First-principles data

AgScTe2 in P2/m | r2SCAN+rVV10 | shear modulus G 17.2 GPa | tensile modulus 46.0 GPa | Poisson's ratio 0.33 | theoretical density 5.93 g/cm³ | bulk modulus of elasticity 45.4 GPa | elastic anisotropy (universal index) 0.84
Al4 Au4 Sr3 in I-43m | r²SCAN | ⟨q<sub>Bader</sub>⟩(Sr) 1.40 e | ⟨q<sub>Bader</sub>⟩(Au) -2.57 e | ⟨q<sub>Bader</sub>⟩(Al) 1.52 e
Ga1 In4 Mg1 in C2/m | r²SCAN | worst-axis resistivity scaling figure of merit ρ<sub>0</sub> × λ 9.81 ×10⁻¹⁶ Ω m²
ordered ScAs<sub>0.75</sub>P<sub>0.25</sub> in Cmmm | r²SCAN | ΔH<sub>f</sub> -1.61 eV atom⁻¹
LaHfNi2Al4 in Amm2 | r²SCAN | reflectance at a wavelength of 450 nm 50 % | reflectance at a wavelength of 550 nm 53 % | reflectance at a wavelength of 633 nm 58 % | reflectance at a wavelength of 650 nm 58 %
B2 Ba1 H6 in R3m | HSE | theoretical band gap 4.80 eV
B4 Ru1 Sc1 in Pbam | r²SCAN | distance between nearest boron atoms 1.69 Å | minimum ruthenium–boron bond distance d<sub>min</sub> 2.20 Å | minimum scandium–boron bond distance d<sub>min</sub> 2.54 Å
Cl8 H2 K1 Rh1 in P-1 | r2SCAN+rVV10 | ΔH<sub>f</sub> -0.88 eV atom⁻¹
magnesium indium oxide in P4<sub>1</sub>22 | r2SCAN shifted to the HSE06 gap | direct absorption edge (α = 1 μm⁻¹) 3.32 eV | theoretical energy difference ΔE (absorption onset minus band gap) 0.27 eV | direct absorption edge (α = 10 μm⁻¹) 3.90 eV | α<sub>dir</sub>(589 nm) 0.00 per μm | ideal PCE at 0.5 μm absorber thickness (direct transitions only) 2.4 %
Br8 Na1 Sn2 V1 in P2/m | r2SCAN+U+rVV10 | Sn 5s orbital occupancy per atom 1.9 | occupied Sn 5s band center relative to the valence band maximum -5.16 eV | Sn 5p orbital occupancy per atom 1.5 | V 3d orbital occupancy per atom 3.4 | occupied V 3d band center relative to the valence band maximum -2.16 eV | Br 4p orbital occupancy per atom 5.4
Cu2ZnSi in R-3m | r²SCAN | reflectance at a wavelength of 450 nm 71 % | reflectance at a wavelength of 550 nm 72 % | reflectance at a wavelength of 633 nm 74 % | reflectance at a wavelength of 650 nm 74 %
Al1 Mn2 Ru1 in F-43m | r²SCAN | average volume of manganese atoms by Bader partitioning 12.3 Å3 | average volume of ruthenium atoms by Bader partitioning 23.1 Å3 | average volume of aluminum atoms by Bader partitioning 7.7 Å3
Ca9Ge3N2 in P-3m1 | r²SCAN | net spin moment 0.07 μB/atom
In2Nb6VCl18 in R-3 | r2SCAN+U | average volume of indium atoms by Bader partitioning 29.8 Å3 | average volume of niobium atoms by Bader partitioning 13.8 Å3 | average volume of vanadium atoms by Bader partitioning 12.2 Å3 | average volume of chlorine atoms by Bader partitioning 25.7 Å3
Sc1 Zr1 in Pmmn | r²SCAN | plasma frequency ω<sub>p</sub> 3.27 eV | Fermi velocity v<sub>F</sub> (rms) 2.69 ×10⁵ m/s | resistivity–mean free path product (ρλ) 13.4 ×10⁻¹⁶ Ω m² | lowest free-carrier plasma energy 2.83 eV | Drude plasma energy (maximum over directions) 3.64 eV | resistivity × MFP along the best axis 10.9 ×10⁻¹⁶ Ω m²
Cu1 N2 Ti4 in Cmcm | r²SCAN | atomic volume 12.0 A^3/atom
C<sub>2</sub>H<sub>5</sub>Cd<sub>2</sub>N<sub>5</sub>O<sub>8</sub>S<sub>2</sub> in P-1 | HSE | theoretical E<sub>g</sub>^dir 4.33 eV | theoretical E<sub>g</sub>^SOC 4.19 eV
Cu5 La1 Sc4 in P4/mmm | r²SCAN | ⟨q<sub>Bader</sub>⟩(La) 1.00 e | ⟨q<sub>Bader</sub>⟩(Sc) 1.49 e | ⟨q<sub>Bader</sub>⟩(Cu) -1.40 e
Ca1 Ge3 La2 Pt4 in P-4m2 | r²SCAN | DOS at E<sub>F</sub> with SOC 0.54 per eV per atom
Fe3 Ga4 in C2/m | r²SCAN | shear modulus G 66.6 GPa | tensile modulus 170 GPa | Poisson's ratio 0.27 | theoretical density 7.73 g/cm³ | bulk modulus of elasticity 124 GPa | elastic anisotropy (universal index) 0.33; vs experiment: density = 7.58 g/cm³ (Fe3 Ga4 type, monoclinic, direct density measurement)
Mn3 N9 Sr8 in P2<sub>1</sub>/c | r²SCAN | m<sub>e</sub>* along b 1.3 m_0
As1 Ca2 Pd8 in Amm2 | r²SCAN | bulk modulus B<sub>0</sub> 116 GPa
Na4Sc3AlS8 in R-3m | r²SCAN | electric field gradient V<sub>zz</sub> at Sc 0.80 ×10²¹ V/m² | η<sub>Q</sub>(Sc) 0.34 | magnitude of e²qQ/h at the Sc site 4.27 MHz | highest ν<sub>NQR</sub>(Sc) 0.903 MHz | electric field gradient V<sub>zz</sub> at Al -0.169 ×10²¹ V/m² | η<sub>Q</sub>(Al) 0.00
Ga3 Pt1 Rh2 in P-3m1 | r²SCAN | partial DOS of Rh 4d states at E<sub>F</sub> per eV and Rh atom 1.06 | partial DOS of Pt 5d states at E<sub>F</sub> per eV and Pt atom 0.61 | partial DOS of Ga 4s states at E<sub>F</sub> per eV and Ga atom 0.11 | partial DOS of Ga 4p states at E<sub>F</sub> per eV and Ga atom 0.29
Ca3Pt4Zn4 in Immm | r²SCAN | DOS at E<sub>F</sub> with SOC 0.38 per eV per atom | E<sub>coh</sub> (SOC) 3.74 eV atom⁻¹
Ga2 La1 Si2 in P-3m1 | r²SCAN | ΔH<sub>f</sub> -0.40 eV atom⁻¹
In2NbCl4F2 in C2/m | r2SCAN+rVV10 | energy separation to the next valence band of the same spin 1.31 eV
CaSn2Br6 in C2/m | r2SCAN+rVV10 shifted to the HSE06 gap | principal index of refraction at λ = 589 nm with vibration direction 22° from c 2.26 | refractive index n at 19° from [100] (λ = 589 nm) 2.35 | index of refraction for b-polarized light (589 nm) 2.37
Se6 Tl1 U2 in Immm | r2SCAN+rVV10 | atomic volume 27.1 A^3/atom; vs experiment: volume = 26.97 Å³/atom (100 K, diffraction)
O6 P2 Pb1 in P2<sub>1</sub>/c | r²SCAN | ΔH<sub>f</sub> -2.19 eV atom⁻¹
Pt1 Sb2 Ti6 in P-62m | r²SCAN | L* value 77 | a* 4 | CIELAB b* 3 | chroma C* 5
C4 Ta3 Zr1 in I4/mmm | r²SCAN | spectral width of the indefinite-permittivity range 0.00 eV | average imaginary part of the interband relative permittivity (800–2500 nm) 13